First-principles data

intermetallic V4NiGa (Cmmm, No. 65), (010)-oriented surface, thickness t = 12.4 Å; HISS+SOC; vacuum work function 4.54 eV
ScAsTe (Pnma, No. 62); MACE-MPA-0 (machine-learned potential); Voigt–Reuss–Hill shear modulus 36.11 GPa; isotropic Young's modulus in the Voigt–Reuss–Hill (VRH) scheme 89.65 GPa; Hill-averaged Poisson ratio 0.241; vL (polycrystal) 4.191 km/s; transverse wave speed cT in a polycrystalline solid 2.448 km/s; ΘD (elastic) 285.3 K
orthorhombic YAlO3, Cd_Al defect, sublattice concentration 1/8; TASK; net spin magnetization integrated over the cell 0.999 μ_B; max. atomic spin moment ms 0.179 μ_B
intermetallic Cr2Ga (I4/mmm, No. 139); DFT-r2SCAN; unit-cell edge length a 2.943 angstrom; mass density 7.877 g/cc; mean nearest-neighbour distance 2.441 angstrom; average distance d_avg from Cr to the 8 nearest atoms 2.480 angstrom
intermetallic CoAuIn (P3m1, No. 156); MACE-MPA-0 (machine-learned potential); lowest zone-center optical phonon frequency (negative if imaginary) 64.08 cm⁻¹
hafnium niobium aluminum carbide Hf3NbAl2C2 (P3m1, No. 156), (11-20)-oriented surface, thickness t = 8.0 Å; optB88-vdW; vacuum work function 3.49 eV
InGa4NAs4 (Cm, No. 8), neutral V_Ga defect (site 3 of 4), 30-atom simulation cell, with respect to the elemental phases; DFT-r2SCAN; formation enthalpy 3.56 eV
cotunnite PbCl2 (Pnma, No. 62); DFT-PBEsol; mean atomic volume 26.1 Å3/atom [experiment: volume 25.91 Å³/atom (diffraction)]
CaMg2P2O8 (P-3, No. 147); DFT-HSE06; mean atomic volume 13.5 Å3/atom
ordered Cd0.75Hg0.25S0.75Se0.25 (Cm, No. 8); DFT-HSE06; computed minimum vertical band gap 1.411 eV
indium gallium aluminum phosphide In3GaAl2P6 (Cm, No. 8), neutral V_Al defect (site 1 of 2), periodic cell with 36 atoms; DFT-r2SCAN; average outward breathing displacement of the defect's nearest neighbours -0.671 angstrom; maximum host-atom displacement Δr_max 2.278 angstrom
Sn4Bi2P (R-3m); DFT-r2SCAN; formation enthalpy 0.11 eV atom⁻¹
intermetallic CaMgAu2 (R-3m, No. 166), (11-20)-oriented surface, thickness t = 9.3 Å; r2SCAN+SOC; density of electronic states g(E) within roughly 0.2 eV on either side of the Fermi level 0.439 states/eV per atom
barium calcium bromide BaCa2Br6 (P-31m, No. 162), (11-20)-oriented surface, thickness t = 3.7 Å; r2SCAN+D3(BJ)+SOC (remark: doubtful: it includes the strain energy of another functional's geometry); specific surface energy 0.31 J/m2
magnesium beryllium phosphide MgBe2P2 (P-3m1, No. 164), (11-20)-oriented surface, thickness t = 5.4 Å; BLYP (remark: doubtful: it includes the strain energy of another functional's geometry); specific surface energy 0.65 J/m2
Heusler FeCo2Ge (Fm-3m), Cr substituting for Fe, 1 in 8; DFT (LDA) (remark: doubtful: it includes the strain energy of another functional's geometry); substitution energy 0.07 eV
yttrium copper germanide YCu6Ge2 (P4/mmm, No. 123); DFT-r2SCAN; unit-cell edge length a 4.027 angstrom; unit-cell parameter c 8.007 angstrom
Sc2NS (P6_3/mmc, No. 194), (11-20)-oriented surface, thickness t = 6.6 Å; r2SCAN+D3(BJ); specific surface energy 2.02 J/m2
hafnium vanadium nitride Hf2VN3 (P-3m1, No. 164), (10-10)-oriented surface, thickness t = 10.8 Å; optB88-vdW (remark: doubtful: it includes the strain energy of another functional's geometry); specific surface energy 2.79 J/m2
Sn2SbSe4 (Fdd2, No. 43), (100)-oriented surface, thickness t = 6.9 Å; DFT-r2SCAN; vacuum work function 5.39 eV
intermetallic MnPd2Ga (I4/mmm, No. 139), neutral Pd_Mn defect, 32-atom simulation cell, with respect to the elemental phases; DFT-r2SCAN; formation enthalpy 0.19 eV
HfOsP (P31m), Se substituting for P (next to 6 Hf and 3 Os), 1 in 9; DFT-HSE06; density of electronic states g(E) within roughly 0.4 eV on either side of the Fermi level 0.319 states/eV per atom
magnesium yttrium rhodium antimonide MgYRh4Sb2 (R-3m, No. 166), (11-20)-oriented surface, thickness t = 11.1 Å; DFT-HSE06; computed band gap Eg 0.00 eV
intermetallic Nb8Ir (Fmmm, No. 69), (001)-oriented surface, thickness t = 13.7 Å; DFT-PBEsol; vacuum work function 4.63 eV
intermetallic V5Ir (Cmmm, No. 65), (010)-oriented surface, thickness t = 12.5 Å; vdW-DF2; density of electronic states g(E) within roughly 0.2 eV on either side of the Fermi level 1.111 states/eV per atom
BaMgAu2Al2 (P-3m1); DFT-PBEsol; density of electronic states g(E) within roughly 0.2 eV on either side of the Fermi level 0.461 states/eV per atom
Ca5Ge3H (Fmmm), Si substituting for Ge (9-fold site), 1 in 12; PET-MAD-S 1.6 (machine-learned potential); substitution energy 0.41 eV
magnesium scandium ruthenium carbide MgSc2RuC (P4/mmm, No. 123); DFT-r2SCAN; density of electronic states g(E) within roughly 0.4 eV on either side of the Fermi level 0.356 states/eV per atom
intermetallic MgSc2Au4In, thin (11-20)-oriented layer, ~12 Å thick ({110} of the parent cubic lattice), outermost In replaced by Al; DFT-r2SCAN; density of electronic states g(E) within roughly 0.2 eV on either side of the Fermi level 0.498 states/eV per atom
cesium carbide CsC (P31m, No. 157), neutral V_Cs defect (site 1 of 2), supercell size: 36 atoms, chemical potential limit: C-rich; DFT-PBEsol; formation enthalpy 3.12 eV
intermetallic ScMnPb (P4/nmm, No. 129); HISS; net magnetization 1.30 μ_B/atom
intermetallic Ta3RhCo8 (P2/m, No. 10), Ti_Ta defect (next to 10 Co and 2 Rh), sublattice concentration 1/6; DFT-HSE06; density of electronic states g(E) within roughly 0.4 eV on either side of the Fermi level 0.321 states/eV per atom